Computed values

V4Pd in Fmmm, #69 | PET-OMat-S (machine-learned potential) | volume 14 Å³/atom
CaLu2SnO6 in R3 | SevenNet-0 (machine-learned potential) | lowest optical phonon at the zone centre (negative if imaginary) 111.7 cm⁻¹
zinc selenide in P63/mmc, #194 | rSCAN | volume 19 Å³/atom [experiment: ZnSe (F-43m): volume = 22.76 Å³/atom (diffraction)]
Cs3NaW2O8 in P-3m1, #164 | HSE | highest zone-centre vibration of the computed cell 960.8 cm⁻¹
Ga2SSe2 in Imm2, #44 | r²SCAN+D4 | electron effective mass 0.19 m_e
LaCo3Pd2 in Cmmm, #65 | HSE (remark: doubtful: the cells may be in different spin or electronic states, so their differences needn't come from the stated change) | lowest optical phonon at the zone centre (negative if imaginary) -146.3 cm⁻¹
Cu6In2N in Fm-3m, #225, lattice fixed to that of Ni6In2N | SOGGA | density of states within about 0.2 eV of the Fermi level 0.481 states/eV per atom
YLu2F3Br6 in C2/m, +1% uniaxial strain along [001], other dimensions held | r²SCAN+D3(BJ) | lowest optical phonon at the zone centre (negative if imaginary) 41.06 cm⁻¹
CoCu4Sn in F-43m, #216 | MS1 (remark: not the ground state; doubtful: the cell isn't fully relaxed) | volume 13 Å³/atom
Ga4NP2As in Pmm2, #25 | HSE | volume 18 Å³/atom
CaAgCuSi2 in I-4m2, at 4.5 GPa | GGA-PBEsol | volume 16 Å³/atom
Y2ZnGeO6 in R3, #146 | HSE | calculated band gap 5.3 eV
LaRuGe in P4/nmm | PBEsol+DMFT | largest lasting moment of a d shell in the paramagnet 0.073 μB | largest instantaneous moment of a d shell 1.482 μB | mass enhancement of the quasiparticles 1.055
Ca2In3GaTe8 in Pm, #6, biaxial ε_∥ = +2.4%, (010) plane | GW (G0W0@r²SCAN) | calculated band gap 1.7 eV
InGa2NAs2 in Imm2, #44 | PET-MAD-S 1.6 (machine-learned potential) | lowest optical phonon at the zone centre (negative if imaginary) 67.53 cm⁻¹
ScCoFeGe2 in I-4m2, #119, biaxial ε_∥ = -2.25%, (001) plane | rMS-RPBEl | volume 14 Å³/atom
Cu2S3 in Fdd2, #43 | r²SCAN | formation energy -0.1 eV/atom
NaAuF6 in R-3, #148 | r²SCAN+D3(BJ)-ATM (remark: without LO-TO splitting) | highest zone-center phonon 627 cm-1
ScGeSbSe4 in R3m, #160 | HSE | calculated smallest direct gap 0.463 eV
Al3PSb2 in P3m1, #156 | DFT-LDA (remark: doubtful: the gap is so narrow that the bands may be crossed or inverted) | calculated smallest direct gap 0.019 eV
MnPdCuGe2 in I-4m2 | HSE | volume 16 Å³/atom
gallium nitride | vdW-DF3-opt1 | volume 11 Å³/atom [experiment: volume = 11.52 Å³/atom (diffraction)]
Ga5NAs4 in I-4m2, #119 | PET-MAD-S 1.6 (machine-learned potential) | lowest optical phonon at the zone centre (negative if imaginary) 65.44 cm⁻¹
ZrTiAu in Imma, #74 | PET-OMAD-S (machine-learned potential) | lowest optical phonon at the zone centre (negative if imaginary) 40.05 cm⁻¹